Calculated properties

rubidium bichromate (C2/c, monoclinic) (under uniaxial strain of -1.5% in the [010] direction) was studied in LDA, where its mean atomic volume equals 16 Å3/atom. Experimentally, unstrained Rb2Cr2O7 (C2/c) has a volume of 17.69 Å³/atom (diffraction).